First-principles data

Task: estimate the SCAN+rVV10 result for GaSiO3 in P-31m.
Answer: V/N 11 Å3/atom

Q: What does PBEsol give for Sc2Pd2Sn in No. 127?
A: The DOS near E_F (about ±0.4 eV) is 0.522 states/eV per atom.

Q: What does PBEsol give for TbVO4 in No. 141?
A: The cell length a is 7.139 Å, the lattice parameter c is 6.252 Å, the volumetric mass density is 5.708 g/cm3, the mean NN distance is 1.808 Å and the shortest interatomic contact is 1.709 Å.
Measurements on TbVO4 (I41/amd) find a = 7.15, c = 6.31 Å (diffraction).

Task: estimate the PET-OMat-S (machine-learned potential) result for a neutral vacant carbon site (Va_C) (site 2 of 3) in SnSi5C6 in No. 115 (48-atom cell, chemical potentials of the pure elements).
Answer: formation enthalpy 3.4 eV

Q: What does LDA give for SrY2O4 in No. 63 (remark: doubtful: it includes the strain energy of another functional's geometry)?
A: The formation energy from the elements is -3.7 eV per atom.

Q: What does HSE06 give for InGaAs2 in No. 26?
A: The theoretical band gap is 0.7 eV.
Experimentally, Ga0.5In0.5As (alloy, F-43m) has a band gap of 0.81 eV.

Task: estimate the HSE03 result for Pd9Al2Bi in P4/mmm.
Answer: DOS near E_F (about ±0.4 eV) 0.446 states/eV per atom

Q: What does r²SCAN give for Nb3Co4Ge4 in No. 71?
A: The volumetric mass density is 8.837 g/cm3, the mean NN distance is 2.421 Å, the cell length a is 3.762 Å, the lattice parameter b is 6.469 Å, the lattice parameter c is 12.43 Å and the average distance from Nb to its 6 nearest neighbors is 2.730 Å.

Task: estimate the BLYP result for a selenium substitutional on ruthenium (Se_Ru) in FeSi-type RuGe (1/16 substitution).
Answer: M_tot per cell 0.001 μB and maximum atom-resolved spin moment 0.002 μB

Q: What does PBEsol give for Y3RhIn2Al3 in No. 189 (remark: without LO-TO splitting)?
A: The highest Γ-point phonon frequency is 328 cm-1.

Task: estimate the HSE06 result for a neutral vacant fluorine site (Va_F) (site 1 of 3) in SrCrF5 in No. 15 (28-atom cell, chemical potentials of the pure elements) (remark: doubtful: it includes the strain energy of another functional's geometry).
Answer: formation enthalpy 5.4 eV

Task: estimate the PBEsol result for O substituting for P (site 3 of 3) in Ga4Al3P7 in R3 (1 in 21) (remark: doubtful).
Answer: M_tot per cell 0.215 μB and maximum atom-resolved spin moment 0.007 μB

Q: What does PBEsol give for an aluminum substitutional on zinc (Al_Zn) in HfIr2Zn in No. 225 (1/8 substitution) (remark: doubtful)?
A: The DOS near E_F (about ±0.4 eV) is 0.407 states/eV per atom.

Task: estimate the HSE06 result for LaPo in No. 225.
Answer: V/N 36 Å3/atom

Task: estimate the SCAN+rVV10 result for an indium substitutional on niobium (In_Nb) in beta-Nb2C in No. 162 (1/18 substitution) (remark: doubtful: it includes the strain energy of another functional's geometry).
Answer: substitution energy E_sub 3.1 eV

Q: What does PET-OMat-S (machine-learned potential) give for Rb2LiDyBr6 in No. 123?
A: The C44 is 7.74 GPa, the ν_VRH is 0.288, the longitudinal sound speed in the polycrystalline material is 2.599 km s⁻¹, the polycrystalline transverse sound velocity is 1.419 km s⁻¹ and the Θ_D (elastic) is 144.3 K.

Task: estimate the revTPSS result for MgPb4S4Se(100) in No. 44 (film 8.1 angstroms in thickness).
Answer: EA 3.0 eV

Q: What does r²SCAN+D3(BJ) give for Sr2Rh(111) in No. 225 (film 8.3 angstroms in thickness)?
A: The work function Φ is 2.4 eV.

Q: What does HSE06+D3(BJ) give for a neutral titanium antisite on the tellurium site (Ti_Te) in Hf3TiSe6Te2 in No. 10 (24-atom cell, chemical potentials of the pure elements) (remark: doubtful: it includes the strain energy of another functional's geometry)?
A: The formation enthalpy is 3.7 eV.

Q: What does PBEsol+DMFT give for Ni6SnTe2(100) in No. 107 (film 3.7 angstroms in thickness)?
A: The largest screened d-shell local moment in the paramagnetic phase is 0.509 μB, the max. instantaneous d moment is 1.023 μB and the quasiparticle mass renormalisation is 1.973.

Task: estimate the MS-B86bl result for Hf2PdNi3Al2(11-20) in No. 156 (film 10.2 angstroms in thickness).
Answer: work function Φ 4.3 eV

Q: What does r²SCAN give for Y2PoTe in No. 123?
A: The volumetric mass density is 6.991 g/cm3, the mean NN distance is 3.126 Å, the average distance from Po to its 6 nearest neighbors is 3.126 Å and the average distance from Te to its 6 nearest neighbors is 3.126 Å.

Q: What does HSEsol give for ZnS2C2O6F6 in No. 148?
A: The theoretical direct band gap is 8.234 eV.

Task: estimate the EV93 result for VMoN2(11-20) in No. 187 (film 7.0 angstroms in thickness).
Answer: DOS near E_F (about ±0.2 eV) 0.574 states/eV per atom

Task: estimate the PBEsol result for a gold substitutional on rhodium (Au_Rh) (site 1 of 3) in IrRh5Pt4 in No. 123 (10% Au doping).
Answer: DOS near E_F (about ±0.4 eV) 1.450 states/eV per atom

Task: estimate the r²SCAN result for a neutral vacant tin site (Va_Sn) (site 2 of 3) in Sn5Ge11 in No. 115 (supercell of 32 atoms).
Answer: average outward displacement of the defect's nearest neighbors -0.373 Å and maximum host-atom displacement Δr_max 0.381 Å

Task: estimate the HSE06 result for Mg2NiAg(110) in No. 225 (film 11.1 angstroms in thickness).
Answer: DOS near E_F (about ±0.2 eV) 0.350 states/eV per atom

Q: What does r²SCAN+D3(BJ)-ATM give for a neutral gallium antisite on the scandium site (Ga_Sc) in MgScGa in No. 194 (36-atom cell, chemical potentials of the pure elements)?
A: The formation enthalpy is 2.0 eV.

Task: estimate the HSE12s result for the (001) surface of YIrSn in Pnma (15.9 Å film).
Answer: DOS near E_F (about ±0.2 eV) 0.477 states/eV per atom

Q: What does PBEsol give for the (110) surface of Sc8FeCu2 in C2/m (4.5 Å film)?
A: The surface energy γ is 1.3 J m-2.

Q: What does HSE06 give for KHoS2(11-20) in No. 166 (film 8.0 angstroms in thickness) (remark: not the ground state)?
A: The IP is 5.2 eV.

Task: estimate the HSE06 result for a chlorine substitutional on bromine (Cl_Br) (next to 1 Ca and 2 Pb) in a sheet of Ca2PbBr6 (1/18 substitution).
Answer: EA 3.2 eV